DFT results

We ran MACE-MPA-0 (machine-learned potential) on CrMn3O8 in C2/m (remark: without LO-TO splitting) and found that its highest zone-center phonon is 630 cm-1.
When alpha-Zr (-3.6% (0001) biaxial strain, out-of-plane dimension fixed) is calculated with PET-MAD-S 1.6 (machine-learned potential) (remark: without LO-TO splitting), the highest zone-center phonon is 171 cm-1.
We ran PET-OMat-S (machine-learned potential) on Co2PdNi4 in R-3m (remark: without LO-TO splitting) and found that its highest zone-center phonon is 290 cm-1.
We ran LDA on K2SiF6 in Fm-3m ((111) biaxial strain, ε = -1%) (remark: without LO-TO splitting) and found that its highest zone-center phonon is 750 cm-1. In experiments on unstrained K2SiF6 (cubic, Fm-3m), the highest zone-centre phonon is 722 cm⁻¹ (powder, infrared and INS).